Calculated properties

When ordered Zr$_{0.25}$Ti$_{0.75}$S$_2$ [C222, #21] is calculated with GFN1-xTB (tight binding), the cell volume per atom is 20.5 Å^3/atom.
We ran MS2 on lead metastannate [P4mm, #99] and found that its cell volume per atom is 13.6 Å^3/atom. As measured, PbSnO3 (Fd-3m) has a volume of 15.39 Å³/atom (diffraction).
We ran MACE-MPA-0+D3(BJ) (machine-learned potential) on As$_3$CdCsO$_6$ [R3, #146] and found that its frequency of the lowest Γ-point optical mode (negative values denote imaginary frequencies) is 50.34 cm-1.
We ran r2SCAN meta-GGA on Nb2MoRu9 [P4/mmm] and found that its enthalpy of formation is -0.11 eV per atom.
We ran DFT (PBE) on HfSn3O8 [Pm] (-0.8% uniaxial strain along [100]) and found that its calculated bandgap energy is 2.21 eV.
We ran r2SCAN meta-GGA on Al$_3$Pt$_2$ [P$\bar{3}$m1, #164] (at p = 12 GPa) and found that its D(E) averaged from about 0.2 eV below to about 0.2 eV above E$_F$ is 0.156 states/eV per atom and its T$_m$ is 1864 K. Measurements on Al3Pt2 (P-3m1) at ambient pressure find a melting point of 1527 °C.
When Ca$_3$Fe$_2$P$_4$Zn$_2$ [C2/m, #12] is calculated with DFT (PBE), the magnetic moment per atom is 0.00 μ_B/atom.
When RuSi$_2$ [Fm$\bar{3}$m, #225] is calculated with SevenNet-l3i5 (machine-learned potential) (remark: doubtful: the cell is unstable against strain in DFT), the c$_{11}$ is 124.3 GPa, the c$_{12}$ is 176.5 GPa and the c$_{44}$ is -203.8 GPa.